Q: What does r²SCAN+D3(BJ) give for Y$_{2}$PtGa$_{2}$ (C2/m)?
A: The volume per atom is 21.0 A^3/atom.

Task: estimate the HSE06 result for a sheet of CoSeBr (C2/m) (1 layer).
Answer: electron affinity χ 4.25 eV

Q: What does r²SCAN give for a (010)-oriented surface of CaNb$_{2}$O$_{6}$ (calcium metaniobate) (C2/m) (3.8 Å film)?
A: The calculated smallest direct gap is 3.839 eV.

Q: What does r²SCAN give for Sr-site Ca ($\mathrm{Ca_{Sr}}$) (5-fold site) in Sr$_{5}$O$_{4}$ (I4/m) (1 in 20)?
A: The substitution energy is -0.21 eV.

Task: estimate the HSE06 result for a neutral B-site vacancy ($\mathrm{V_{B}}$) (next to 1 As and 3 P) in B$_{3}$P$_{2}$As (P3m1) (24-atom cell, from the pure elements) (remark: doubtful: it includes the strain energy of another functional's geometry).
Answer: formation energy E$_{f}$ 4.01 eV

Task: estimate the GGA-PBEsol result for Sb-site Bi ($\mathrm{Bi_{Sb}}$) (4-fold site) in LaCu$_{2}$Sb$_{2}$ (Cmme) (1 in 12).
Answer: substitution energy 0.45 eV

Task: estimate the GGA-PBEsol result for Ni2CuAg5Al2 (Pm).
Answer: density of states within about 0.4 eV of the Fermi energy 0.643 states/eV per atom, spin polarization around the Fermi energy -21.34 %, largest single-site spin moment (m$_{max}$) 0.311 μ_B and alloy formation enthalpy from the R3m parent compounds NiCu$_{3}$Al and NiAg$_{3}$Al 22.00 meV/atom

Q: What does r²SCAN+rVV10 give for Si-site Ga ($\mathrm{Ga_{Si}}$) in BaSiO$_{3}$ (barium metasilicate) (P2$_{1}$2$_{1}$2$_{1}$) (1 in 8)?
A: The total spin moment m$_{s}$ of the cell is 1 μ_B and the largest single-site spin moment (m$_{max}$) is 0.583 μ_B.

Task: estimate the HISS result for SmCo2Ge2 (I4/mmm).
Answer: net magnetization 1.19 μ_B/atom

Task: estimate the SevenNet-0 (machine-learned potential) result for K$_{3}$F$_{2}$Br(100) (Immm) (6.4 Å film).
Answer: surface energy 0.27 J m-2

Q: What does r²SCAN-L give for Al$_{2}$MoO$_{6}$(001) (P4$_{2}$/mnm) (4.3 Å film)?
A: The electron affinity χ is 3.90 eV.

In experiments on GaS (3-layer polytype, R-3m), the band gap is 2.55 eV (film, room-temperature photoluminescence).
Q: What does GW (G₀W₀@r²SCAN) give for S-site Pb ($\mathrm{Pb_{S}}$) in GaS (gallium(II) sulfide) (R$\bar{3}$m) (1 in 14)?
A: The calculated maximum gap around the Fermi energy is 0.872 eV and the calculated energy gap between occupied and unoccupied states is 0.872 eV.

Task: estimate the GGA-PBEsol result for BeAs$_{2}$(100) (P2$_{1}$/c) (8.4 Å film).
Answer: electron affinity χ 4.01 eV

Task: estimate the PET-MAD-S 1.6 (machine-learned potential) result for La$_{2}$PoTe (P4/mmm).
Answer: alloy formation enthalpy from the Fm$\bar{3}$m parent compounds LaPo and LaTe 18.08 meV/atom

Q: What does HSEsol give for Rb substituting for Sr in SrCuO2 (Cmcm) (25% Rb)?
A: The density of states within about 0.4 eV of the Fermi energy is 0.130 states/eV per atom.

Q: What does r²SCAN+SOC give for Cd-site Na ($\mathrm{Na_{Cd}}$) in AgCdInSe$_{3}$ (Cm) (1 in 6) (remark: doubtful: it includes the strain energy of another functional's geometry)?
A: The substitution energy is -0.15 eV.